{"formula": "Mg₂PBr", "sg": "P6̄m2", "xc": "HSE06@PBE", "theoretical smallest direct gap [eV]": 1.635}
{"formula": "AlBNP", "sg": "P3m1", "xc": "DFT-LDA", "theoretical smallest direct gap [eV]": 1.307}
{"formula": "HfSeO", "case": "sheet", "xc": "HSE06@PBE", "theoretical smallest direct gap [eV]": 2.698}
{"formula": "ReMo₂TaS₈", "sg": "Pmm2", "case": "-1.5% biaxial strain in the (010) plane, other dimensions held", "xc": "r2SCAN+rVV10", "theoretical smallest direct gap [eV]": 1.561}
{"formula": "SnGe3S2Se2", "sg": "Pm", "case": "+1.6% biaxial strain in the (001) plane, other dimensions held", "xc": "HSE06@PBE", "theoretical smallest direct gap [eV]": 1.615}
{"formula": "Si2GeSn", "sg": "Pmm2", "case": "-0.8% biaxial strain in the (001) plane", "xc": "PBE0", "remark": "doubtful: the step to a band edge, which was taken from another method's bands, may not hold here", "theoretical smallest direct gap [eV]": 1.553}
{"formula": "Ta₂PAsO₁₀", "sg": "Pm", "case": "at 10 GPa", "xc": "r2SCAN meta-GGA", "theoretical smallest direct gap [eV]": 1.215}
{"formula": "HgMg₂SeTe₂", "sg": "I4̄m2", "case": "+1.2% biaxial strain in the (001) plane", "xc": "DFT (PBEsol)", "theoretical smallest direct gap [eV]": 0.735}
{"formula": "GeO", "case": "nanosheet", "xc": "HSE06@PBE", "theoretical smallest direct gap [eV]": 3.754}
{"formula": "S", "sg": "P3221", "case": "+3% uniaxial strain along [1-100], other dimensions held", "xc": "HSE06 hybrid DFT", "theoretical smallest direct gap [eV]": 3.235}
{"formula": "antifluorite Na₂S", "sg": "Fm3̄m", "case": "+1% biaxial strain in the (001) plane", "xc": "PBE+D3(BJ)", "theoretical smallest direct gap [eV]": 2.601}
{"formula": "zinc-blende BeS", "sg": "F-43m", "case": "-3% uniaxial strain along [001]", "xc": "PBE0@PBE", "theoretical smallest direct gap [eV]": 7.433}
{"formula": "In₃PAs₂", "sg": "P3m1", "xc": "HSE06 hybrid DFT", "theoretical smallest direct gap [eV]": 0.486, "lab value": "In3PAs2 (alloy, F-43m): band gap 0.7 eV (0 K, transmission edge and photoluminescence)"}
{"formula": "Zr₂HfO₆", "sg": "C2", "xc": "B3LYP", "theoretical smallest direct gap [eV]": 6.380}
{"formula": "AlGa₂BAs₄", "sg": "Pm", "case": "at 1.5 GPa", "xc": "HSE06@PBE", "theoretical smallest direct gap [eV]": 1.367}
{"formula": "Cd₂P₂O₇", "sg": "C2/m", "case": "at 3 GPa", "xc": "r2SCAN meta-GGA", "theoretical smallest direct gap [eV]": 4.454}
{"formula": "ordered Ge₀.₅Si₀.₅O₂", "sg": "P2₁/c", "case": "+2.25% uniaxial strain along [001], other dimensions held", "xc": "HSE06@PBE", "theoretical smallest direct gap [eV]": 4.793}
{"formula": "Ti₂LaKO₆", "sg": "P4/mmm", "xc": "PBE0", "theoretical smallest direct gap [eV]": 4.240}
{"formula": "Al₂GaInN₄", "sg": "P4̄2m", "xc": "PW91", "theoretical smallest direct gap [eV]": 1.789}
{"formula": "Mg2TiSiO6", "sg": "Cm", "case": "on the lattice of Mg2SiGeO6", "xc": "HSE03", "theoretical smallest direct gap [eV]": 5.240}
{"formula": "ordered Mg₀.₅Zn₀.₅O", "sg": "P6̄m2", "case": "+1.6% uniaxial strain along [0001]", "xc": "PW91", "theoretical smallest direct gap [eV]": 2.016, "lab value": "Mg0.5Zn0.5O (alloy, P63mc): band gap 4.5 eV (film)"}
{"formula": "BeLiP", "sg": "P4/nmm", "case": "on the lattice of LiBeAs", "xc": "DFT (PBEsol)", "theoretical smallest direct gap [eV]": 1.458}
{"formula": "AsNbO₄", "sg": "Pna2₁", "case": "+2.4% uniaxial strain along [001]", "xc": "HSE06@PBE", "theoretical smallest direct gap [eV]": 4.517}
{"formula": "ZrIn₂CaO₆", "sg": "R32", "xc": "HSE06@PBE", "theoretical smallest direct gap [eV]": 4.362}
{"formula": "ordered Ge₀.₅Si₂.₅N₄", "sg": "Pm", "xc": "LAK", "theoretical smallest direct gap [eV]": 4.974}
{"formula": "β-Zn2V2O7", "sg": "C2/m", "xc": "HSE06 hybrid DFT", "theoretical smallest direct gap [eV]": 3.925}
{"formula": "SiO2", "sg": "P6222", "case": "+2.4% biaxial strain in the (0001) plane", "xc": "DFT-LDA", "theoretical smallest direct gap [eV]": 5.738, "lab value": "unstrained SiO2 (P42/mnm): optical gap 8.75 eV (single crystal, 290 K, optical absorption threshold)"}
{"formula": "ordered Hf₀.₂₅Zr₀.₇₅O₂", "sg": "P4̄m2", "case": "+3.6% uniaxial strain along [001]", "xc": "DFT (PBE)", "theoretical smallest direct gap [eV]": 4.240}
{"formula": "InGa3Se2S2", "sg": "P3m1", "xc": "GW (G0W0 from PBE)", "theoretical smallest direct gap [eV]": 1.832}
{"formula": "Ga3Al4PAs6", "sg": "Cm", "xc": "WC", "theoretical smallest direct gap [eV]": 1.101}
{"formula": "MgCdSn2O6", "sg": "R3", "case": "+2% biaxial strain in the (0001) plane, other dimensions held", "xc": "HSE06@PBE", "theoretical smallest direct gap [eV]": 2.932}
{"formula": "SnGeSe2", "case": "sheet", "xc": "DFT (PBEsol)", "theoretical smallest direct gap [eV]": 1.028}